Q: What does HSE06 hybrid DFT give for cubic silver aluminum chromium sulfide AgAlCr4S8 (F-43m)?
A: The theoretical Eg is 2.4 eV.

Task: estimate the HSE06 hybrid DFT result for antifluorite Li2S (Fm-3m).
Answer: theoretical Eg 4.3 eV

Q: What does optB86b-vdW give for monoclinic tin selenide SnSe3 (P2_1/m)?
A: The theoretical Eg is 0.0 eV.

Q: What does r2SCAN+rVV10 give for spinel CuZr2S4?
A: The theoretical Eg is 0.0 eV.

Q: What does r2SCAN meta-GGA give for monoclinic Sr4PI5 (C2/m)?
A: The theoretical Eg is 2.4 eV.

Q: What does HSE06 hybrid DFT give for orthorhombic ZnSnN2 (Pna21)?
A: The theoretical Eg is 1.4 eV.

Q: What does HSE06 hybrid DFT give for BaMgSn2O6 (P4/mmm)?
A: The theoretical Eg is 2.9 eV.

Q: What does r2SCAN+rVV10 give for monoclinic Cd2Zn2TeS3 (C2)?
A: The theoretical Eg is 1.6 eV.

Q: What does HSE06 hybrid DFT give for Li2CaSiO4 (I-42m)?
A: The theoretical Eg is 7.3 eV.

Task: estimate the HSE06 hybrid DFT result for rhombohedral AlSiS (R-3m).
Answer: theoretical Eg 1.5 eV

Task: estimate the GW (G0W0 from r2SCAN) result for Sr2Sc2O5 (C2/m).
Answer: theoretical Eg 5.8 eV

Q: What does HSE06 hybrid DFT give for LiBO2 (P21/c)?
A: The theoretical Eg is 7.5 eV.
As measured, it has an optical gap of 7.56 eV (vacuum-UV transmission cutoff).

Q: What does HSE06 hybrid DFT give for tetragonal scandium molybdenum oxide Sc2MoO6 (P4_2/mnm)?
A: The theoretical Eg is 3.1 eV.

Task: estimate the HSE06 hybrid DFT result for triclinic NaLiB2N2H10 (P-1).
Answer: theoretical Eg 5.6 eV

Task: estimate the r2SCAN meta-GGA result for monoclinic magnesium gallium fluoride MgGaF5 (C2/c).
Answer: theoretical Eg 6.7 eV

Task: estimate the r2SCAN meta-GGA result for monoclinic manganese nickel germanide MnNi3Ge2 (P2_1/m).
Answer: theoretical Eg 0.0 eV